Calculated properties

DFT-LDA predicts that ZrTiCl8 [P2] (+1% biaxial strain in the (001) plane) has a theoretical smallest direct gap of 2.374 eV.
GGA-PBE gives LiH$_{2}$OCl [Cmcm] a theoretical smallest direct gap of 5.687 eV.
GFN1-xTB (tight binding) predicts that Si$_{5}$C$_{3}$Ge$_{2}$ [I-4m2] (+3% biaxial strain in (001), no Poisson relaxation) (remark: doubtful: the gap is so narrow that the bands may be crossed or inverted) has a theoretical smallest direct gap of 0.247 eV.
PBE+D3(BJ) predicts that LuCuF$_{2}$Cl$_{2}$ [P4mm] has a theoretical smallest direct gap of 1.794 eV.
GW (G₀W₀@PBEsol) predicts that Li2ClBr [P3m1] (+2% biaxial strain in the (0001) plane, other dimensions held) has a theoretical smallest direct gap of 7.690 eV.
DFT-LDA predicts that Li$_{3}$Sb (lithium antimonide) [Fm-3m] (in the unit cell of Li$_{3}$Bi) has a theoretical smallest direct gap of 2.210 eV. As measured, Li3Sb (Fm-3m) has a smallest direct gap of 3.1 eV (film, optical).
DFT-LDA gives SnSi3Ge4 [Amm2] (remark: doubtful: the gap is so narrow that the bands may be crossed or inverted) a theoretical smallest direct gap of 0.240 eV.
GLLB-SC gives a sheet of AlBAs2 a theoretical smallest direct gap of 2.522 eV.
B3LYP gives barium strontium hafnium oxide (BaSrHf₂O₆) [Fm3̄m] a theoretical smallest direct gap of 5.659 eV.
HSE06@PBE gives ordered Ge$_{0.5}$Si$_{2.5}$N$_{4}$ [I-4] (-0.8% equibiaxial strain in (001)) a theoretical smallest direct gap of 5.439 eV.
GW (G₀W₀@PBE) gives Li2HfMoO6 [R3] a theoretical smallest direct gap of 4.989 eV.
GGA-PBE gives rock-salt cadmium sulfide [Fm-3m] a theoretical smallest direct gap of 1.550 eV. Experimentally, CdS (wurtzite, P63mc) has a band gap of 2.5 eV (bulk).